First-principles data

| Compound | Symmetry | Case | Theory | Cell volume per atom [Å³ per atom] | measured |
|---|---|---|---|---|---|
| LiFeAs | P4/nmm | - | PBEsol | 14 | volume 14.94 Å³/atom (100 K, diffraction) |
| A-lanthanum sesquioxide | - | at p = 6 GPa | PBE | 16 | La2O3 (Ia-3) at ambient pressure: volume 18.62 Å³/atom (diffraction) |
| Al4PAs2Sb | Pmm2 | under uniaxial strain of +0.8% in the [100] direction | PBE+D4 | 24 | - |
| Sr2TiSnO6 | Fm-3m | at 3 GPa | PBE | 13 | - |
| RbPbI2Br | Pmmm | at p = 4 GPa | LDA | 35 | - |
| 10H-zinc monosulfide | - | biaxial ε_∥ = -1.6%, (10-10) plane | PBEsol | 19 | unstrained ZnS (10-layer polytype, P63mc): volume 19.76 Å³/atom (diffraction) |
| HfWO5 | Pm | - | PBE | 14 | - |
| B4N3As | P3m1 | - | SCAN | 8 | - |
| ZrTa2TiSi4 | Pmm2 | - | PBE | 16 | - |
| hcp metallic silver | P6_3/mmc | relaxed from hcp | MEAM (force field) | 17 | volume 17.81 Å³/atom (diffraction) |
| Mg4SnSiO8 | F-43m | biaxial ε_∥ = +1.5%, (001) plane | MACE-MPA-0 (machine-learned potential) | 11 | - |
| ordered InP0.25As0.75 | P-43m | - | rSCAN | 28 | - |